Computed values

Task: estimate the SevenNet-l3i5 (machine-learned potential) result for trigonal V₂Mo₄C₃ [P31m].
Answer: formation energy -0.26 eV/atom

Q: What does DSH+SOC give for rhombohedral Pb₄KCs₃O₆ [R3]?
A: The theoretical band gap is 2.66 eV.

Task: estimate the DD-r²SCANH result for tetragonal Li₂ClBr [P4̄m2].
Answer: theoretical band gap 8.40 eV

Task: estimate the SevenNet-0 (machine-learned potential) result for hexagonal SnIn₂Ni₃ [P6/mmm].
Answer: volume 17.5 Å³/atom

Q: What does TASK give for tetragonal AlAg₂BSe₄ [I4̄]?
A: The mean electron effective mass is 0.19 m_e.

Q: What does r²SCAN give for monoclinic HgTi₂I₂Br₂ [C2/m]?
A: The formation energy is -1.00 eV/atom.

Q: What does HISS give for tetragonal SiO₂ [I4̄]?
A: The volume is 16.4 Å³/atom.
As measured, SiO2 (P3221) has a volume of 12.56 Å³/atom (diffraction).

Task: estimate the PBEsol result for trigonal YCaLiF₆ [P3].
Answer: shear modulus (Hill average) 42.01 GPa, Young's modulus (Hill average) 108.0 GPa, elastic constant C11 120.0 GPa, elastic constant C12 54.90 GPa and elastic constant C13 63.39 GPa

Task: estimate the PBEsol result for LaSi3 [Pmmn].
Answer: density of states within about 0.2 eV of the Fermi level 0.471 states/eV per atom

Q: What does LDA give for TiAl [Fd-3m]?
A: The net magnetic moment is 0.24 μB/atom.

Q: What does PBEsol give for tetragonal AlWMoTi [P4mm]?
A: The phonon-limited resistivity at 300 K is 27.1 μΩ cm.

Q: What does PET-OMAD-S (machine-learned potential) give for monoclinic In₂O₃ [C2/m] (ε_[100] = -1.5%, uniaxial)?
A: The lowest optical phonon at the zone centre (negative if imaginary) is 60.29 cm⁻¹.

Q: What does PBEsol give for rhombohedral Mg₂CaP₂O₈ [R3̄]?
A: The theoretical band gap is 5.35 eV.

Q: What does LDA give for Fe4AlGaB4 [C2/m]?
A: The net magnetic moment is 0.55 μB/atom.

Task: estimate the PBEsol result for tetragonal ZrSrO₃ [I4/mcm].
Answer: formation energy -3.37 eV/atom
Experiment gives ZrSrO3 (Pnma) a formation enthalpy of -1767.3 kJ/mol (298 K).

Q: What does PBEsol give for CuAu-ordered AlGaN₂ (external pressure of 12 GPa)?
A: The volume is 10.3 Å³/atom.